1. CeZr7O16 (cerium zirconium oxide) (space group I-4m2, No. 119): r2SCAN compression modulus 185 GPa
2. zinc fluoride (ZnF2) (space group Pbcn, No. 60): fully quasi-harmonic phonons in HSE06 (with r2SCAN's k-mesh correction) α_V/3 (300 K, full QHA, HSE06) 12.4 10⁻⁶/K; vs expt.: ZnF2 (P42/mnm): linear thermal expansion coefficient 9.8 10⁻⁶/K
3. Th-Mg-Ni compound ThMgNi4 (space group F-43m, No. 216): r2SCAN magnetic moment per atom 0.00 μ_B/atom
4. YVB4 (yttrium vanadium boride) (space group P6/mmm, No. 191): r2SCAN E_f -0.71 eV per atom
5. WRuB4 (tungsten ruthenium boride) (space group Pmma, No. 51), (011) face: r2SCAN γ_surf 2.99 J/m2
6. Ca-Pd-Zn compound Ca2Pd3Zn (space group R-3m, No. 166), (01-12) face: r2SCAN γ_surf 1.07 J/m2
7. 27R-silicon carbide (space group R3m, No. 160): r2SCANh calculated smallest direct gap 4.24 eV, ρ 3.24 g/cm^3, energy relative to competing phases -316 meV atom⁻¹; vs expt.: density 3.21 g/cm³ (27R); SiC (cubic, F-43m): smallest direct gap 6.0 eV (300 K)
8. MoNiP2 (molybdenum nickel phosphide) (space group P63/mmc, No. 194), spin-orbit: if heavy: r2SCAN 300 K resistivity of 8-nm-wide square nanowires from r2SCAN, corrected for spin-orbit interaction where applicable 41.2 μΩ cm
9. rutile platinum dioxide (space group P42/mnm, No. 136): r2SCAN V/N 10.9 Å³ per atom
10. KMgP (potassium magnesium phosphide) (space group P4/nmm, No. 129): r2SCAN+rVV10 compression modulus 35 GPa
11. Rb3NiO2(O2) (space group C2/m, No. 12): r2SCAN+U V/N 20.3 Å³ per atom
12. Y-Cu-Ga compound YCuGa6 (space group P4/mmm, No. 123): r2SCAN V/N 17.8 Å³ per atom
13. CeHf7O16 (cerium hafnium oxide) (space group P-1, No. 2): HSE06 V/N 11.9 Å³ per atom
14. Ag2NiGa2Te5 (silver nickel gallium telluride) (space group C2, No. 5): HSE06 calculated smallest direct gap 1.27 eV, ρ 5.82 g/cm^3, energy relative to competing phases 38 meV atom⁻¹
15. SrCo2(AsO4)2 (space group P-1, No. 2): r2SCAN+U V/N 12.8 Å³ per atom; vs expt.: volume 12.70 Å³/atom (diffraction)
16. Zn2Al3SiAsTe7 (space group Pm, No. 6), gap: HSE06, wavelength: 193, thickness: 500: r2SCAN calculated Kane parameter E_p for the transition across the lowest direct bandgap 0.28 eV